DFT results

* Al2AsP (P3m1), +1.5% biaxial strain in the (10-10) plane: PBE+D3 average volume per atom 22.3 Å^3/atom
* OsSbS (P21/c), +1.5% uniaxial strain along [100]: SevenNet-l3i5 (machine-learned potential) average volume per atom 19.1 Å^3/atom
* Zn2MgWO6 (I4/m): LDA+U calculated band gap 1.69 eV
* anatase TiO2, -1% uniaxial strain along [001]: GFN1-xTB (tight binding) calculated band gap 1.72 eV; vs measured: unstrained TiO2 (I41/amd): band gap = 3.17 eV (powder, 295 K, diffuse reflectance)
* Ta4TiN5 (P-6m2): r2SCAN ρ 13.15 g/cc, mean nearest-neighbour distance 2.207 angstrom, lattice parameter along the a axis 2.935 angstrom, c-axis lattice parameter 14.24 angstrom, average Ti-site bond length (6 nearest neighbors) 2.188 angstrom
* ScHfSi (P63/mmc): MACE-MPA-0 (machine-learned potential) wavenumber of the lowest-lying optical phonon at the Brillouin zone centre (negative if imaginary) 105.5 cm⁻¹
* Sc2GeSiO7 (Cm): revPBE calculated minimum direct energy gap 4.723 eV
* Ba2LaSbO6 (R-3), +1% biaxial strain in the (0001) plane: PBE wavenumber of the lowest-lying optical phonon at the Brillouin zone centre (negative if imaginary) 54.18 cm⁻¹
* YC2 (I4/mmm): PBE ρ 5.565 g/cc, mean nearest-neighbour distance 2.190 angstrom, lattice parameter along the a axis 2.839 angstrom, c-axis lattice parameter 8.363 angstrom, average C-site bond length (10 nearest neighbors) 2.437 angstrom; vs measured: YC2 (tetragonal, I4/mmm): density = 4.53 g/cm³ (theoretical)
* HfZr2Al (Fm-3m): PET-OMat-S (machine-learned potential) formation energy from the elements -0.09 eV atom⁻¹
* cubic perovskite BaMoO3 (Pm-3m): PW91+U calculated band gap 0.00 eV
* LiAg3 (I4/mmm), +1.5% biaxial strain in the (001) plane, other dimensions held: SevenNet-0 (machine-learned potential) E(ε) − E(0) 3.047 meV per atom, avg. in-plane stress (+ = tension) 1.797 GPa
* CuMnSb (I-4m2), -2% uniaxial strain along [110]: PBE average volume per atom 18.8 Å^3/atom
* ScTaO4 (I41/a), +2.25% shear strain between [110] and [001]: PBE (remark: doubtful) conduction-band effective mass 2.07 m_0
* Cu2ZnSnSe4 (I-42m), +1.5% biaxial strain in the (100) plane: PBEsol average volume per atom 22.9 Å^3/atom; vs measured: unstrained Cu2ZnSnSe4 (I-42m): volume = 22.93 Å³/atom (diffraction)
* WPN3 (Amm2), +1% biaxial strain in the (010) plane: PET-OMAD-S (machine-learned potential) average volume per atom 13.5 Å^3/atom
* ordered Ga0.5Al0.5As (P3m1): PBE average volume per atom 23.8 Å^3/atom
* ordered Hf0.5Zr0.5Ta1.5Nb0.5C3 (Cm), +0.75% uniaxial strain along [001]: optB88-vdW DOS within ~0.4 eV of EF 0.303 states/eV per atom
* ordered Ta0.25Nb0.75O2 (Cmmm), +1% biaxial strain in the (001) plane: PBEsol average volume per atom 11.8 Å^3/atom
* IrNiGeSi (Pmc21): MACE-MPA-0 (machine-learned potential) average volume per atom 14.1 Å^3/atom
* SnGe2Si2 (Cm): PBEsol (remark: doubtful: the gap is so narrow that the bands may be inverted) conduction-band effective mass 0.14 m_0
* GaAl2PAs2 (I-4m2), +1% biaxial strain in the (001) plane: GFN1-xTB (tight binding) wavenumber of the lowest-lying optical phonon at the Brillouin zone centre (negative if imaginary) 65.01 cm⁻¹
* Al3PAsSb (Cm), +1.5% biaxial strain in the (001) plane: PBEsol E(ε) − E(0) 3.883 meV per atom, avg. in-plane stress (+ = tension) 1.739 GPa
* Tl3Ga3Se2STe3, 2D slab: PBEsol (remark: doubtful) work function 4.64 eV
* Ba2CaTi3O9 (P-3m1): rigid-ion Morse (force field) average volume per atom 12.4 Å^3/atom
* HfSi2N4 (R3m): LDA (VWN) calculated minimum direct energy gap 2.333 eV
* BiFe2AlO6 (R3): revTPSS hole eff. mass (directional harmonic avg.) 1.468 m_0, max. atomic spin moment ms 3.779 μB
* Tl2As2SnS6 (P-3), +1.5% uniaxial strain along [0001]: PBE lattice parameter along the a axis 6.756 angstrom, c-axis lattice parameter 7.606 angstrom, ρ 4.803 g/cc, mean nearest-neighbour distance 2.479 angstrom, smallest first-neighbour distance of thallium 3.208 angstrom, longest Tl bond length in the first coordination shell 3.658 angstrom; vs measured: unstrained Tl2As2SnS6 (P-3): a = 6.706 Å (single crystal, 293 K, single-crystal X-ray diffraction); unstrained Tl2As2SnS6 (erniggliite, P-3): density = 5.24 g/cm³ (X-ray density)
* Mo2AgTe4 (Fd-3m): PBEsol ρ 7.149 g/cc, mean nearest-neighbour distance 2.696 angstrom, lattice parameter along the a axis 11.46 angstrom, average Mo-site bond length (6 nearest neighbors) 2.760 angstrom
* B2NP (P3m1): r2SCAN average volume per atom 8.8 Å^3/atom
* ordered Li3P0.5As0.5 (P-6m2): PBE formation energy from the elements -0.72 eV atom⁻¹
* GaBNAs (P-6m2), at 0.5 GPa: r²SCAN+D3(BJ) lattice parameter along the a axis 3.264 angstrom, c-axis lattice parameter 7.398 angstrom, ρ 4.123 g/cc, mean nearest-neighbour distance 1.884 angstrom